DFT results

## Ga4 N3 P1 in P-43m, S_N, 1 in every 12 substituted
PBE results
remark: doubtful: it includes the strain energy of another functional's geometry
substitution energy: -0.59 eV

## Ga1 Nb1 Si2 in P21
MACE-MPA-0 (machine-learned potential) results
lowest optical phonon at the zone centre (negative if imaginary): 48.93 cm⁻¹

## orthorhombic tridymite (SiO2) in C2221, (110) surface, 13.2 Å film
HSE06@PBE results
calculated band gap: 3.50 eV
measured: bulk SiO2 (P3221): optical gap 9.65 eV (low-loss EELS onset)

## Ag1 C4 Li3 Mg2 O12 in P1
SevenNet-l3i5 (machine-learned potential) results
elastic Debye temperature: 369.1 K